Calculated properties

monoclinic In2GaAlO6 (Cm)
functional: LAK
remark: doubtful: it includes the strain energy of another functional's geometry
enthalpy of formation: -2.22 eV atom⁻¹

triclinic La4LuSc3O12 (P-1)
functional: mBJ
direction-averaged hole mass mh (harmonic mean): 1.764 m_0

trigonal Hg2SSe (P3m1), -3% biaxial strain in the (0001) plane, other dimensions held
functional: LDA
strain energy: 22.45 meV per atom
average in-plane stress (σxx + σyy)/2 (tensile > 0): -4.564 GPa

cubic Li3Au (Fm-3m)
functional: PET-MAD-S 1.6 (machine-learned potential)
V/N: 15.3 Å³ per atom
experiment: volume = 15.64 Å³/atom (diffraction)